HSE03 predicts that TiAs (P63/mmc) (at 7.5 GPa) has a volume of 16 Å³/atom.
DFT (PBEsol) gives PdAu$_2$In$_4$ (R$\bar{3}$m) a volume of 22 Å³/atom.
sX-LDA predicts that HfZrPtSe$_6$ (P3m1) (-0.5% biaxial strain in the (0001) plane) has a volume of 23 Å³/atom.
DFT (PBEsol) gives Sc$_2$S$_2$Te (Immm) a volume of 24 Å³/atom.
HSE06 hybrid DFT predicts that ordered TiTa$_{0.5}$Nb$_{0.5}$Cu$_4$ (C2/m, No. 12) has a volume of 13 Å³/atom.
PET-OMAD-S (machine-learned potential) predicts that Ti2Te (P63/mmc) has a volume of 19 Å³/atom.
r²SCAN+D4 gives BaCdOSe (P63mc) a volume of 25 Å³/atom.
SevenNet-0 (machine-learned potential) gives Ge$_2$BiSbSe$_5$ (Cm) (+0.5% uniaxial strain along [100]) a volume of 28 Å³/atom.
PET-OMat-S+D3(BJ) (machine-learned potential) gives MgZnHfO4 (Imma) a volume of 12 Å³/atom.
PET-OMat-S+D3(BJ) (machine-learned potential) gives TiNiGe (Pnma) a volume of 13 Å³/atom.
DFT (PBEsol) gives Li2TlSb (Fm-3m) a volume of 21 Å³/atom.
DFT-LDA predicts that PbCdSnS$_3$ (P3m1) has a volume of 22 Å³/atom.
HSE06 hybrid DFT predicts that Ge3Si5 (R3m) has a volume of 21 Å³/atom.
r2SCAN meta-GGA predicts that SrAg$_2$S$_2$ (I4/mmm) has a volume of 21 Å³/atom.
PET-OMat-S (machine-learned potential) predicts that Cd$_2$HgTe$_3$ (P$\bar{4}$m2) has a volume of 37 Å³/atom.
rVV10 gives CuC$_2$NH$_2$Br (P$\bar{1}$) (-2.4% biaxial strain in the (010) plane) a volume of 13 Å³/atom. As measured, unstrained CuC2NH2Br (P-1) has a volume of 13.89 Å³/atom (120 K, diffraction).
DFT (PBEsol) gives PtAu (P$\bar{3}$m1) a volume of 16 Å³/atom.
HSE06 hybrid DFT gives Ti$_2$WAl$_3$ (P2/m) a volume of 16 Å³/atom.
DFT (PBEsol) predicts that NiPd2Zn (Fm-3m) has a volume of 13 Å³/atom.
MACE-MPA-0 (machine-learned potential) gives MgYNO (Pmc21) a volume of 15 Å³/atom.
GFN1-xTB (tight binding) gives GeSi$_2$ (I4$_1$/amd) (at 1.5 GPa) a volume of 22 Å³/atom.
rVV10 gives ZrSn$_3$Te$_8$ (P2/m) a volume of 33 Å³/atom.
DFT (PBEsol) predicts that MnGe (P6/mmm) has a volume of 14 Å³/atom.
DFT (PBEsol) gives InScAl$_3$N$_5$ (R3m) (-1.2% uniaxial strain along [0001]) a volume of 12 Å³/atom.
vdW-DF predicts that PbCl$_2$F (I4/mmm) has a volume of 36 Å³/atom.
BEEF-vdW gives RbY$_2$CsS$_4$ (P$\bar{6}$m2) a volume of 29 Å³/atom.
r²SCAN+SOC predicts that LuPd$_2$Sn (Fm$\bar{3}$m) has a volume of 18 Å³/atom. Measurements on it find a volume of 18.34 Å³/atom (diffraction).
HSE06 hybrid DFT predicts that SnGe$_7$ (I$\bar{4}$2m) has a volume of 20 Å³/atom.
rev-vdW-DF2 predicts that Ba$_2$SnPbO$_6$ (Fm$\bar{3}$m) has a volume of 15 Å³/atom.
rVV10 gives Ga$_2$AlTe$_3$ (C2/m) (+1.2% uniaxial strain along [010]) a volume of 32 Å³/atom.
MACE-MPA-0+D3(BJ) (machine-learned potential) gives GeF$_4$ (I$\bar{4}$3m) (at 1 GPa) a volume of 16 Å³/atom. When GeF4 (I-43m) at ambient pressure is measured, the volume is 16.50 Å³/atom (diffraction).
MACE-MPA-0 (machine-learned potential) predicts that InAl$_4$Sb$_5$ (I$\bar{4}$) has a volume of 31 Å³/atom.